Simulation summary

DFT-r2SCAN gives La4Fe3O12 [#2] a volume per atom of 12.3 A^3/atom.
DFT-r2SCAN gives CsTa(BO3)2 [#166] a volume per atom of 14.3 A^3/atom. In the lab, CsTa(BO3)2 (Pmn21) shows a volume of 14.41 Å³/atom (diffraction).
r²SCAN+rVV10 gives MnFe2Se4 [#121] a volume per atom of 23.5 A^3/atom.
DFT-PBE predicts that Ru2VGa [Fm-3m] has a volume per atom of 13.6 A^3/atom.
r²SCAN+U gives inverse spinel FeGa2O4 [#74] a volume per atom of 10.4 A^3/atom.
DFT-PBE gives BaFe2O4 (barium monoferrite) [#97] a volume per atom of 16.1 A^3/atom. Experiment gives BaFe2O4 (Cmc21) a volume of 15.40 Å³/atom (diffraction).
r²SCAN+rVV10 gives Li3PaSe4 [#13] a volume per atom of 21.8 A^3/atom.
DFT-r2SCAN predicts that La2ZnZrO6 [P21/c] has a volume per atom of 13.4 A^3/atom.
DFT-PBEsol gives Mn2SiB2 [#65] a volume per atom of 8.3 A^3/atom.
DFT-PBE predicts that half-Heusler LiMgSb [#216] has a volume per atom of 24.6 A^3/atom.
r²SCAN+rVV10 predicts that TlSrI3 [#63] has a volume per atom of 42.1 A^3/atom.
rev-vdW-DF2 gives CsSnF3 (cesium tin fluoride) [#63] a volume per atom of 23.8 A^3/atom. When CsSnF3 (P21/c) is measured, the volume is 22.72 Å³/atom (296 K, diffraction).
r²SCAN+rVV10 gives Na2Pt(OH)6 (sodium hexahydroxyplatinate) [#147] a volume per atom of 8.7 A^3/atom. Experimentally, it has a volume of 9.33 Å³/atom (diffraction).
r²SCAN+rVV10 gives Cu2ReCl6 [#148] a volume per atom of 21.1 A^3/atom.
DFT-r2SCAN gives NaAlSi2O6 [#3] a volume per atom of 14.0 A^3/atom. Experiment gives NaAlSi2O6 (C2/c) a volume of 10.03 Å³/atom (157 K, diffraction).
r²SCAN+rVV10 gives LiInS2 (lithium thioindate) [#33] a volume per atom of 22.5 A^3/atom. When it is measured, the volume is 22.43 Å³/atom (diffraction).